DFT results

BiNbSe4 (Cmmm, orthorhombic); PET-MAD-S 1.6 (machine-learned potential); ΔH_f: -0.4 eV atom⁻¹
BaSr2O3 (P-3m1); RPBE; lowest zone-center optical phonon frequency (negative if imaginary): 65.25 1/cm
NbP (P-6m2, hexagonal), (0001) biaxial strain, ε = +1.5%; PET-MAD-S 1.6 (machine-learned potential); E_strained − E_unstrained: 6.113 meV atom⁻¹; ⟨σ_∥⟩ (tension positive): 4.004 GPa
SnO2, 2D slab, uniaxial strain ε_yy = +2%, y in-plane and ⊥ shortest lattice vector; HSE06; calculated E_g: 4.3 eV
Nb2SSe3 (P-6m2, hexagonal), (0001) biaxial strain, ε = +0.5%; r²SCAN (remark: doubtful); DOS near E_F (about ±0.4 eV): 0.693 states/eV per atom
wurtzite MgTe (P63mc); revPBE; calculated direct band gap: 2.499 eV [measured: band gap 3.49 eV (β, wurtzite, direct)]
PbSnSbBi (R3m), at 1.5 GPa; WC; DOS near E_F (about ±0.2 eV): 0.584 states/eV per atom
HfCrN2 (P-6m2, hexagonal), keeping the HfMoN2 lattice; r²SCAN (remark: doubtful); DOS near E_F (about ±0.2 eV): 0.352 states/eV per atom; ⟨v_F⟩: 1.571 10⁵ m/s
RhAl3 (Pm-3m, cubic), +2% uniaxial strain parallel to [111]; PET-OMat-S (machine-learned potential); cell volume per atom: 15 Å3/atom
NaTaO3 (R3c, rhombohedral); MACE-MPA-0 (machine-learned potential); ΔH_f: -2.8 eV atom⁻¹ [measured: NaTaO3 (orthorhombic perovskite, Pnma): formation enthalpy -1378 kJ/mol (powder, 298 K, oxide melt solution calorimetry with thermochemical cycle)]
ScNbO4 (P-4m2), on the lattice of AlNbO4; WC; direction-averaged hole mass m_h (harmonic mean): 1.160 mₑ
Co3HgC (Pm-3m); PBE; DOS near E_F (about ±0.2 eV): 1.069 states/eV per atom; spin polarization ratio near the Fermi energy: -53.12 %; G_VRH: 92.81 GPa; Young's modulus (Voigt–Reuss–Hill average): 242.9 GPa; c11: 355.0 GPa; c12: 139.5 GPa
Sr2GeMnO6 (P-3m1, trigonal); PBEsol (remark: not the ground state); cell volume per atom: 12 Å3/atom
ScCu2AlO4 (C2/m, monoclinic), +1.5% biaxial strain parallel to (001), zero out-of-plane strain; PBEsol; m_e*: 0.64 mₑ
body-centered cubic Ti; r²SCAN (remark: doubtful: the cell is unstable against strain in DFT); c11: 86.91 GPa; c12: 125.1 GPa; c44: 42.62 GPa
In5GaP2Sb4 (Cm, monoclinic); PET-MAD-S 1.6+D3(BJ) (machine-learned potential); Θ_D (elastic): 223.7 K